Simulation summary

HfSn3O8 (Pmmm, orthorhombic); HSE06 hybrid DFT; calculated largest gap near E_F: 2.956 eV; calculated gap between the highest occupied and lowest unoccupied levels: 2.956 eV
CdZn3O4 (P3m1, trigonal), neutral V_Zn (site 3 of 3), cell size N_atoms = 32; HSE06+D3(BJ); calculated largest gap near E_F: 1.136 eV; calculated gap between the highest occupied and lowest unoccupied levels: 0.221 eV; M_tot per cell: 2 μB; largest local magnetic moment (spin contribution): 0.415 μB [measured: CdZn3O4 (alloy, P63mc): band gap 2.46 eV (film, near-band-edge luminescence)]
YNbO4 (P2/c, monoclinic), Zr_Y, 1 in every 4 substituted; PBE0; calculated largest gap near E_F: 3.296 eV; calculated gap between the highest occupied and lowest unoccupied levels: 2.013 eV; M_tot per cell: 1 μB; largest local magnetic moment (spin contribution): 0.822 μB [measured: undoped YNbO4 (C2/c): optical gap 4.3 eV (luminescence excitation spectrum)]
Ga2AlN3 (P6_3mc, hexagonal), neutral Li_i, cell size N_atoms = 48; DFT (PBEsol); calculated largest gap near E_F: 2.317 eV; calculated gap between the highest occupied and lowest unoccupied levels: 0.000 eV [measured: Ga2AlN3 (alloy, P63mc): band gap 4.09 eV (film, photoluminescence peak)]
Ga3AlN4 (P-43m, cubic), neutral Al_Ga, cell size N_atoms = 32; HSE06 hybrid DFT; calculated largest gap near E_F: 3.731 eV; calculated gap between the highest occupied and lowest unoccupied levels: 3.731 eV [measured: Al0.25Ga0.75N (alloy, amorphous): optical gap 4.1 eV (film, from transmission cutoff near 300 nm, UV-visible transmission)]
MgZn4O5 (Cm, monoclinic), N_O (site 1 of 5), 1 in every 15 substituted; DFT (PBEsol); calculated largest gap near E_F: 0.817 eV; calculated gap between the highest occupied and lowest unoccupied levels: 0.000 eV [measured: Mg0.2Zn0.8O (wurtzite, P63mc): band gap 3.58 eV (film, 300 K, UV-Vis transmittance and reflectance)]
GaAl5As4Sb2 (P1); HSE06@PBE; calculated largest gap near E_F: 1.456 eV; calculated gap between the highest occupied and lowest unoccupied levels: 1.456 eV
Ga6P5As (P3m1, trigonal), neutral V_P (site 2 of 5), cell size N_atoms = 36; HSE06 hybrid DFT (remark: doubtful); calculated largest gap near E_F: 0.479 eV; M_tot per cell: 1 μB
Cu2ZnSnS4 (I-4, tetragonal), Cd_Cu (site 1 of 2), +2% biaxial strain in the (001) plane, 1/8 doping; DFT (PBEsol); calculated largest gap near E_F: 0.210 eV; calculated gap between the highest occupied and lowest unoccupied levels: 0.000 eV
GaAl5Sb6 (P3m1, trigonal), Zn_Al (site 1 of 5), 1 in every 15 substituted; DFT-LDA; calculated largest gap near E_F: 0.402 eV; calculated gap between the highest occupied and lowest unoccupied levels: 0.000 eV
rutile-type SiO2, neutral V_O, cell size N_atoms = 24; DFT (PBEsol); calculated largest gap near E_F: 3.422 eV; calculated gap between the highest occupied and lowest unoccupied levels: 3.422 eV [measured: undoped SiO2 (P42/mnm): optical gap 8.75 eV (single crystal, 290 K, optical absorption threshold)]
Cd2Al3CrS8 (R-3m, rhombohedral); r2SCAN meta-GGA; calculated largest gap near E_F: 1.791 eV; calculated gap between the highest occupied and lowest unoccupied levels: 1.791 eV
ScAl3O6 (Cm, monoclinic); revPBE; calculated largest gap near E_F: 4.307 eV; calculated gap between the highest occupied and lowest unoccupied levels: 4.307 eV
CuPt-ordered GaAlAs2 (R3m), Si substituting for Al, 1 in 7; r2SCAN meta-GGA; calculated largest gap near E_F: 1.334 eV; calculated gap between the highest occupied and lowest unoccupied levels: 0.000 eV
2H beta-GaSe; PBE0; calculated largest gap near E_F: 2.316 eV; calculated gap between the highest occupied and lowest unoccupied levels: 2.316 eV [measured: band gap 1.94 eV (photoconductivity onset)]
LiGaTe2 (P-4m2, tetragonal), neutral Te_i, cell size N_atoms = 32; PBE+D3(BJ); calculated largest gap near E_F: 0.587 eV; calculated gap between the highest occupied and lowest unoccupied levels: 0.587 eV [measured: undoped LiGaTe2 (I-42d): band gap 2.41 eV]
GaAl2F9 (Cmmm, orthorhombic), S_F (site 4 of 4), 1 in every 18 substituted; DFT (PBEsol); calculated largest gap near E_F: 2.169 eV; calculated gap between the highest occupied and lowest unoccupied levels: 0.394 eV
CdZn3S2Se2 (Cmm2, orthorhombic), neutral Zn_Cd, cell size N_atoms = 32; HSE06@PBE; calculated largest gap near E_F: 2.348 eV; calculated gap between the highest occupied and lowest unoccupied levels: 2.348 eV
Ge6S3Se2Te (P3m1, trigonal); AM05; calculated largest gap near E_F: 0.263 eV; calculated gap between the highest occupied and lowest unoccupied levels: 0.263 eV
PbFCl-type BaFCl; PBE+D3(BJ); calculated largest gap near E_F: 5.437 eV; calculated gap between the highest occupied and lowest unoccupied levels: 5.437 eV
Al7As4Sb3 (R3m), neutral As interstitial, 42-atom cell; DFT (PBEsol); calculated largest gap near E_F: 0.389 eV; calculated gap between the highest occupied and lowest unoccupied levels: 0.000 eV [measured: Al7As4Sb3 (alloy, F-43m): band gap 1.64 eV (film, photocurrent spectrum)]
B2AlN3 (P3m1, trigonal); DFT (PBEsol); calculated largest gap near E_F: 3.036 eV; calculated gap between the highest occupied and lowest unoccupied levels: 3.036 eV
InGaS2 (R3m, rhombohedral), neutral O_i, cell size N_atoms = 28; HSE06@PBE; calculated largest gap near E_F: 1.960 eV; calculated gap between the highest occupied and lowest unoccupied levels: 1.960 eV
Mg2STe (P3m1, trigonal); HSE06@PBE; calculated largest gap near E_F: 2.393 eV; calculated gap between the highest occupied and lowest unoccupied levels: 2.393 eV
tungstenite (WS2) (P6_3/mmc, hexagonal), at a (0001) biaxial strain of +2.4%; BLYP+D3(BJ); calculated largest gap near E_F: 0.769 eV; calculated gap between the highest occupied and lowest unoccupied levels: 0.769 eV [measured: unstrained WS2 (P63/mmc): band gap 1.35 eV (indirect, bulk)]
hexagonal La2O3 (P-3m1), neutral Cu interstitial, under +2% of biaxial strain in the (0001) plane, 30-atom cell; HSE06 hybrid DFT; calculated largest gap near E_F: 2.784 eV; calculated gap between the highest occupied and lowest unoccupied levels: 0.930 eV; largest local magnetic moment (spin contribution): 0.193 μB [measured: undoped La2O3 (P-3m1): band gap 6.0 eV (indirect, approximate)]
AlNbO4 (Cmmm), Mo substituting for Nb, under +2% of biaxial strain in the (001) plane ({001} on the underlying tetragonal axes), 1 in 4; DFT (PBE); calculated largest gap near E_F: 0.442 eV; calculated gap between the highest occupied and lowest unoccupied levels: 0.237 eV
GaAs (P3m1); r2SCAN meta-GGA; calculated largest gap near E_F: 0.937 eV; calculated gap between the highest occupied and lowest unoccupied levels: 0.937 eV [measured: GaAs (cubic, F-43m): band gap 1.42 eV (direct)]
Ga5InAs6 (P3m1, trigonal); HSE06+D3(BJ); calculated largest gap near E_F: 0.880 eV; calculated gap between the highest occupied and lowest unoccupied levels: 0.880 eV
In3Al3AsSb5 (Pmm2, orthorhombic), Ga_In (site 3 of 3), 1 in every 6 substituted; DFT (PBEsol); calculated largest gap near E_F: 0.361 eV; calculated gap between the highest occupied and lowest unoccupied levels: 0.361 eV
WSeS (P3m1, trigonal), Mo_W (next to 6 S), 1 in every 12 substituted; HSE06@PBE; calculated largest gap near E_F: 1.229 eV; calculated gap between the highest occupied and lowest unoccupied levels: 1.229 eV [measured: WSeS (R3m): optical gap 1.77 eV (film, 1 layer, 295 K, micro-photoluminescence peak)]
SiGe (Imm2, orthorhombic), at a (110) biaxial strain of -1.2%; PBE0@PBE; calculated largest gap near E_F: 1.576 eV; calculated gap between the highest occupied and lowest unoccupied levels: 1.576 eV [measured: Si0.5Ge0.5 (alloy, amorphous): optical gap 1.43 eV (film, hydrogenated a-Si,Ge:H, about 50 at.% Ge, magnetron sputtered, Tauc plot)]